Calculations on Cl2 Cs2 H6 O6 Te1 in P21/c with DFT-r2SCAN yield a stiffness matrix element C46 of 2.6 GPa.
Calculations on Ca1 Mg9 Zn3 in C2/m with DFT-r2SCAN yield a N(EF) of 0.35 per eV per atom.
Calculations on Ge2 Ru2 Sm1 in I4/mmm with DFT-r2SCAN yield an unscreened plasma energy of the conduction electrons of 4.45 eV, a smallest principal Drude plasma energy ħω_p of 3.74 eV, a lowest plasmon energy ħω_pl of 15.26 eV, a fraction of incident sunlight absorbed by an opaque specimen of 50 %, a visible light transmittance of a 10 nm film of 30 % and a spectral extent of optical hyperbolicity of 0.00 eV.
Calculations on Ca1 S3 Sc2 in P-3m1 with DFT-r2SCAN yield a visible light transmittance of a 10 nm film of 80 %, a spectral extent of optical hyperbolicity of 0.69 eV and an avg. Im ε_inter for λ from 800 to 2500 nm of 14.
Calculations on Ce5Si4 in P41212 with DFT-r2SCAN yield a saturation magnetisation μ_0M_s of 0.37 T and a degree of spin polarisation at the Fermi energy of 63 %.
With DFT-r2SCAN, we obtain for Ir-193 Moessbauer spectrometry of Ca2 Ge1 Ir4 P3 in P-4m2 an average isomer shift relative to Ir metal of -0.03 mm/s.
Calculations on F6 H1 K1 in C2/m with DFT-r2SCAN yield an average volume per atom of 15.1 A^3/atom.
With DFT-HSE06, we obtain for Ir1 O6 Pd1 Te1 in P-31c a calculated minimum direct band gap of 0.63 eV.
With DFT-r2SCAN, we obtain for Au2Ge3 in P63/mmc an unscreened plasma energy of the conduction electrons of 5.95 eV, a lowest plasmon energy ħω_pl of 14.01 eV, a negative of the ratio of the real to the imaginary part of the permittivity at 633 nm of 0.82, a fraction of incident sunlight absorbed by an opaque specimen of 25 %, a visible light transmittance of a 10 nm film of 18 % and a spectral extent of optical hyperbolicity of 0.00 eV.
Calculations on PtS2 in Pbca with DFT-HSE06 yield a calculated band gap of 1.91 eV. Measurements on PtS2 (P-3m1) find a band gap of 0.7 eV (powder, quoted from Hulliger).
Calculations on As4 H10 Mg1 O16 in P-1 with r2SCAN with spin–orbit coupling yield a valence-band spin-splitting energy of 0.00 meV, a linear-in-k valence-band spin-splitting parameter of 0.00 eV Å, a conduction band spin-splitting energy of 0.00 meV and a conduction band spin splitting parameter αc of 0.00 eV Å.
Calculations on Ca2AgAu4Sn3 in P-4m2 with DFT-r2SCAN yield a ρ × λ (worst axis) of 22.7 ×10⁻¹⁶ Ω m².
With r2SCAN+U+rVV10, we obtain for CuMn3Cl8 in C2/m a ⟨q_Bader⟩(Cu) of 1.04 e, a ⟨q_Bader⟩(Mn) of 1.45 e and a ⟨q_Bader⟩(Cl) of -0.67 e.
Calculations on La1 Ni1 Sb1 in I41md with DFT-r2SCAN yield an average volume of lanthanum atoms by Bader partitioning of 23.1 Å³, an average volume of nickel atoms by Bader partitioning of 19.0 Å³ and an average volume of antimony atoms by Bader partitioning of 29.6 Å³.
Calculations on Ti3Rh2Zn in P-3m1 with DFT-r2SCAN yield a partial DOS of Ti 3d states at EF per eV and Ti atom of 0.99, a partial DOS of Rh 4d states at EF per eV and Rh atom of 0.42 and a partial DOS of Zn 3d states at EF per eV and Zn atom of 0.014.
Calculations on Se5 Sr6 Te1 in C2/m with r2SCAN+rVV10 yield an effective mass of electrons of 0.39 mₑ.
Calculations on Br1 Cs1 F8 H2 in C2/m with DFT-r2SCAN yield a F 2p orbital occupancy per atom of 5.5 and an occupied F 2p band centre relative to the VBM of -2.83 eV.
Calculations on Al1 Ca2 Ni4 Sn3 in P-4m2 with DFT-r2SCAN yield a DOS at the Fermi level (SOC included) of 0.60 per eV per atom.
With r2SCAN+U, we obtain for Y3Fe5O12 in Ia-3d a net spin moment of 0.25 μ_B/atom. In experiments on it, the saturation moment per atom is 0.251 μB (garnet, 0 K).
With DFT-HSE06, we obtain for Ba1 Gd2 O5 Pt1 in P4/mbm a calculated band gap of 3.96 eV.
Calculations on Ta6InSb in Pm-3 with DFT-r2SCAN yield a stiffness matrix element C11 of 309 GPa, a stiffness matrix element C12 of 130 GPa and a stiffness matrix element C44 of 24.5 GPa.
With DFT-r2SCAN, we obtain for B4 U1 W1 in Pbam a maximum integrated spin magnetization within an atomic sphere of 1.56 μB and an E(best non-AM order) − E(best AM order) of -38 meV per magnetic atom.
Calculations on S4 Ti1 Zr1 in C2/m with r2SCAN+rVV10 yield an electron effective mass along the b axis of 0.55 mₑ, an electron effective mass along c of 0.63 mₑ and an effective mass of electrons normal to the (100) plane of 2.1 mₑ.
Calculations on Bi10 O24 Se3 in C2 with DFT-r2SCAN yield a VB1–VB2 splitting of 0.01 eV.